DFT results

r²SCAN+D3(BJ) run on tungsten thiotetrachloride (P-1), 1 GPa finished: lattice constant a = 5.928 Å, lattice constant b = 6.747 Å, lattice constant c = 8.027 Å, density = 4.095 g/cm³, mean distance to the nearest neighbour = 2.227 Å, shortest distance from S to its first shell of neighbours = 2.081 Å [lab value: WSCl4 (P-1): a = 6.092 Å (single crystal, single-crystal X-ray diffraction, on the paper's own axes); WSCl4 (P-1) at ambient pressure: density 3.76 g/cm³ (single crystal, X-ray density, X-ray diffraction)]
DFT-PBEsol run on MgZnO2 (R3m), -1% biaxial strain in the (0001) plane finished: lattice constant a = 3.202 Å, lattice constant c = 15.83 Å, density = 4.314 g/cm³, mean distance to the nearest neighbour = 1.962 Å, shortest distance from Mg to its first shell of neighbours = 1.954 Å, longest distance from Mg to its first shell of neighbours = 1.972 Å
DFT (r2SCAN) run on PbSSeSn (R3m), (0001)-plane biaxial strain: -3% finished: lattice constant a = 4.113 Å
DFT (r2SCAN) run on magnesium metasilicate post-perovskite (Cmcm) finished: lattice constant a = 2.685 Å, lattice constant b = 9.093 Å, lattice constant c = 6.656 Å, density = 4.104 g/cm³, mean distance to the nearest neighbour = 1.844 Å, shortest distance from Si to its first shell of neighbours = 1.791 Å [lab value: MgSiO3 (orthorhombic): density 3.198 g/cm³ (single crystal, 298 K, X-ray density)]
hybrid DFT (HSE06) run on AlBeGaTe4 (I-4), (001)-plane biaxial strain: +0.8% finished: lattice constant a = 5.900 Å, lattice constant c = 11.70 Å, density = 5.022 g/cm³, mean distance to the nearest neighbour = 2.522 Å, shortest distance from Te to its first shell of neighbours = 2.475 Å, longest distance from Te to its first shell of neighbours = 2.643 Å
DFT (r2SCAN) run on rhombohedral Sb (R-3m) finished: lattice constant a = 4.339 Å, lattice constant c = 11.68 Å, density = 6.373 g/cm³, mean distance to the nearest neighbour = 2.920 Å, mean distance from Sb to its 3 nearest neighbours = 2.920 Å [lab value: a = 4.308 Å (A7, 298 K, hexagonal axes), density 6.691 g/cm³ (trigonal, single crystal, 298 K)]
DFT (r2SCAN) run on BeTe4Zn3 (I-42m) finished: lattice constant a = 6.001 Å, lattice constant c = 11.98 Å, density = 5.508 g/cm³, mean distance to the nearest neighbour = 2.534 Å, mean distance from Te to its 4 nearest neighbours = 2.599 Å
DFT (r2SCAN) run on MgSeTe4Zn4 (Imm2), +2.4% strain applied along the [001] axis finished: lattice constant a = 4.272 Å, lattice constant b = 4.274 Å, lattice constant c = 31.23 Å, density = 5.098 g/cm³, mean distance to the nearest neighbour = 2.623 Å, shortest distance from Zn to its first shell of neighbours = 2.523 Å
DFT (r2SCAN) run on Br6CsHgY (P312), 3 GPa finished: lattice constant a = 7.236 Å, lattice constant c = 6.833 Å, density = 4.833 g/cm³, mean distance to the nearest neighbour = 2.839 Å, shortest distance from Y to its first shell of neighbours = 2.769 Å, longest distance from Y to its first shell of neighbours = 2.769 Å
DFT (r2SCAN) run on barium hexafluoroiridate(IV) (R-3m), (11-20)-plane biaxial strain: -0.75% finished: lattice constant a = 7.474 Å, lattice constant c = 7.196 Å, density = 6.288 g/cm³, mean distance to the nearest neighbour = 2.042 Å, shortest distance from Ba to its first shell of neighbours = 2.753 Å, longest distance from Ba to its first shell of neighbours = 2.858 Å
DFT (r2SCAN) run on TiPtNiZn (I-4m2) finished: lattice constant a = 3.851 Å, lattice constant c = 7.293 Å, density = 11.27 g/cm³, mean distance to the nearest neighbour = 2.652 Å, shortest distance from Pt to its first shell of neighbours = 2.652 Å, longest distance from Pt to its first shell of neighbours = 2.723 Å
DFT (r2SCAN) run on Cs2O5P2S (Imm2) finished: lattice constant a = 6.795 Å, lattice constant b = 8.550 Å, lattice constant c = 8.177 Å, density = 3.075 g/cm³, mean distance to the nearest neighbour = 1.940 Å, shortest distance from S to its first shell of neighbours = 2.138 Å
DFT (r2SCAN) run on CsAlSeS (Ama2), +0.5% uniaxial strain along [001] finished: lattice constant a = 5.947 Å, lattice constant b = 12.77 Å, lattice constant c = 7.712 Å, density = 3.073 g/cm³, mean distance to the nearest neighbour = 2.631 Å, shortest distance from Cs to its first shell of neighbours = 3.619 Å
DFT (r2SCAN) run on CaIr2NbTi (I-4m2) finished: lattice constant a = 4.361 Å, lattice constant c = 10.53 Å, density = 9.377 g/cm³, mean distance to the nearest neighbour = 2.719 Å
DFT (r2SCAN) run on Al3N2P (Imm2) finished: lattice constant a = 3.323 Å, lattice constant b = 10.08 Å, lattice constant c = 4.682 Å, density = 2.964 g/cm³, mean distance to the nearest neighbour = 1.972 Å, shortest distance from Al to its first shell of neighbours = 1.907 Å
DFT (r2SCAN) run on Sn7Ge4Si (P3m1), +2.4% biaxial strain in the (0001) plane finished: lattice constant a = 4.478 Å, lattice constant c = 21.27 Å, density = 5.168 g/cm³, mean distance to the nearest neighbour = 2.674 Å, shortest distance from Sn to its first shell of neighbours = 2.616 Å, longest distance from Sn to its first shell of neighbours = 2.822 Å